Calculated properties

Task: estimate the HSE06 result for RhGe3BAs4 (P1, No. 1).
Answer: calculated energy gap 1.23 eV

Q: What does r²SCAN give for cubic lead manganite?
A: The calculated Eg^dir is 0.17 eV.

Task: estimate the r²SCAN+rVV10 result for CsV2HSe2 (P4/mmm, No. 123).
Answer: net magnetic moment μ 0.00 Bohr magnetons per atom

Q: What does r²SCAN+U+rVV10 give for Fe4O5Cl2 (Immm, No. 71)?
A: The calculated Eg^dir is 2.21 eV.

Task: estimate the HSE06 result for Hg2PtF6 (R-3, No. 148).
Answer: calculated energy gap 3.25 eV

Q: What does r²SCAN give for BaLaZnOsO6 (R3)?
A: The mean atomic volume is 12.9 Å³/atom.

Q: What does PBEsol, harmonic give for caesium hexafluorohafnate (Cs2HfF6) (Fm-3m, No. 225)?
A: The softest optical mode frequency at q = 0 in GGA-PBEsol (negative if unstable) is -29 cm^-1, the highest Γ-point phonon frequency without LO-TO splitting (PBEsol) is 578 cm^-1, the lowest phonon frequency at cell-doubling q-points (PBEsol, negative if imaginary) is -19 cm^-1, the PBEsol minimum phonon frequency ω_min (negative if imaginary, otherwise set to 0) is -29 cm^-1 and the highest phonon frequency calculated with PBEsol is 578 cm^-1.

Q: What does r²SCAN give for SrPbFe2O5 (P4/mmm, No. 123)?
A: The mean atomic volume is 13.2 Å³/atom.

Q: What does r²SCAN give for HoRhCuSi2 (I-4m2)?
A: The mean atomic volume is 15.8 Å³/atom.

Task: estimate the r²SCAN+U result for FeVO(PO4) (P-1, No. 2).
Answer: mean atomic volume 11.3 Å³/atom

Task: estimate the r²SCAN result for SrCaSi2N4 (P2_1, No. 4).
Answer: ΔHf -1.38 eV per atom

Q: What does r²SCAN+rVV10 give for 1T-NbTe2 (P-3m1)?
A: The density is 7.08 g/cm³, the decomposition energy (negative if stable) is 33 meV atom⁻¹, the cohesive energy Ec is 4.44 eV per atom and the DOS at the Fermi level is 0.64 per eV per atom.
Measurements on NbTe2 (C2/m) find a density of 7.6 g/cm³.

Task: estimate the r²SCAN result for cobalt(IV) oxide (CoO2) (Pbcn, No. 60).
Answer: shear modulus of elasticity 156 GPa and modulus of elasticity 390 GPa

Q: What does PBE give for AgTiF6 (P-1, No. 2)?
A: The density is 3.53 g/cm³, the decomposition energy (negative if stable) is 7 meV atom⁻¹ and the cohesive energy Ec is 4.37 eV per atom.

Task: estimate the PBEsol+DMFT at 600 K result for CoMoCl5 (C2/m, No. 12) (double counting: following, kelvin: 600).
Answer: DMFT magnetic-ion character of the band-edge states (lesser of the two edge values, 0 if there is no gap or a broad band defines it) 46 %

Task: estimate the PBEsol result for Heusler ScPt2Al.
Answer: density 12.17 g/cm³ and DOS at the Fermi level 0.44 per eV per atom

Q: What does r²SCAN linear response give for LiNiCr4S8 (F-43m, No. 216) (transition: Curie)?
A: The Curie-Weiss temperature from linear response is -112 K, the width of the magnon spectrum calculated by linear response is 212 meV and the spin-wave stiffness D from linear response is 440 meV Å².

Task: estimate the HSE06 result for BaBiTeS2 (C2, No. 5).
Answer: calculated energy gap 0.16 eV

Task: estimate the PBEsol result for BaNiAs (P63/mmc).
Answer: ΔHf -0.73 eV per atom

Q: What does r²SCAN+rVV10 give for iron(III) chloride (FeCl3) (R-3c, No. 167)?
A: The maximum magnetic moment on an individual atom is 3.87 Bohr magnetons, the μ0M is 0.00 T and the energy of the lowest non-ferromagnetic order relative to the ferromagnetic state is -181 meV per magnetic atom.
Measurements on FeCl3 (rhombohedral) find an ordered moment of 4.3 μB (for Fe, neutron diffraction).

Q: What does PBE give for ScBeSi3 (Cmmm, No. 65)?
A: The ΔHf is -0.20 eV per atom.

Task: estimate the r²SCAN result for UWN2 (Pnma, No. 62).
Answer: density 15.20 g/cm³, cohesive energy Ec 6.83 eV per atom and DOS at the Fermi level 0.55 per eV per atom

Q: What does r²SCAN+rVV10 give for Heusler Ni2MnSb (Fm-3m, No. 225)?
A: The mean atomic volume is 13.5 Å³/atom.
Measurements on Ni2MnSb (Fm-3m) find a volume of 13.50 Å³/atom (diffraction).

Q: What does r²SCAN give for Mn3Cu3GeP2 (P-62m, No. 189)?
A: The net magnetic moment μ is 0.00 Bohr magnetons per atom.

Q: What does PBE give for Ca2PdHg (Fm-3m, No. 225)?
A: The net magnetic moment μ is 0.00 Bohr magnetons per atom.

Task: estimate the PBEsol, harmonic result for PbMgO3 (R3c, No. 161) (element: Pb).
Answer: one-dimensional root mean square displacement of lead atoms at 298 K (PBEsol) 0.065 angstrom

Q: What does r²SCAN give for GdCo2Ni2B4 (P4_2mc, No. 105)?
A: The net magnetic moment μ is 0.00 Bohr magnetons per atom.

Q: What does PBE give for SbOF (Aem2)?
A: The density is 4.48 g/cm³ and the cohesive energy Ec is 4.07 eV per atom.

Q: What does r²SCAN+U+rVV10 give for WOI3 (P4_2/mnm, No. 136)?
A: The maximum magnetic moment on an individual atom is 0.48 Bohr magnetons, the μ0M is 0.00 T and the energy of the lowest non-ferromagnetic order relative to the ferromagnetic state is -2 meV per magnetic atom.

Q: What does r²SCAN+U give for CoSO4·H2O (C2/c, No. 15)?
A: The current spin polarization along the optimal direction is 0.0 %, the maximal altermagnetic spin-splitting energy is 0.00 eV, the average AM spin splitting is 0.000 eV and the E(lowest non-altermagnetic order) − E(lowest altermagnetic order) is -2.3 meV per magnetic atom.

Q: What does r²SCAN give for Cs2GeSe4 (C2/m, No. 12)?
A: The mean atomic volume is 37.3 Å³/atom.

Task: estimate the r²SCAN result for barium fluorotitanate (BaTiF6) (P4_2/mcm, No. 132).
Answer: ΔHf -3.93 eV per atom